Simulation summary

GGA-PBEsol gives Föppl-structure dilithium peroxide (+1% uniaxial strain along [11-20]) an average transverse strain of -0.184 %. GGA-PBE predicts that Cd2Zn2S3Se (Pm) has a cell length a of 6.715 Å, a lattice constant b of 4.044 Å, a c-axis length of 7.004 Å, a mass density of 4.634 g/cc, a nearest-neighbor distance averaged over all atoms of 2.441 Å and a lattice angle β of the conventional cell of 90.03 °. PBE+D3(BJ) gives SnO (Pmn21) (+0.5% uniaxial strain along [001]) a cell length a of 3.348 Å, a mass density of 6.016 g/cc, a nearest-neighbor distance averaged over all atoms of 2.153 Å, a minimum first-shell distance around O of 2.153 Å and an average transverse strain of -0.103 %. In experiments on unstrained SnO (tetragonal, P4/nmm), the density is 6.45 g/cm³ (298 K). WC predicts that Ti4C3N (R-3m) (on the lattice of Hf4C3N) has a N(E) within ~0.2 eV of EF of 0.242 states/eV per atom. DFT-LDA predicts that B2 MnPd (remark: not the ground state) has a volume per atom of 13.9 Å³/atom. When it is measured, the volume is 15.63 Å³/atom (diffraction). PBE+D3(BJ) predicts that GaVTe4 (P2/m) (-1% uniaxial strain along [001]) has a N(E) within ~0.4 eV of EF of 0.599 states/eV per atom and a maximum local spin moment of 1.137 μB. SCAN gives Sr2RuNbO6 (P4/mmm) a N(E) within ~0.2 eV of EF of 0.184 states/eV per atom and a maximum local spin moment of 0.878 μB. MACE-MPA-0 (machine-learned potential) predicts that Sn2BiTaO6 (Amm2) has a volume per atom of 17.6 Å³/atom.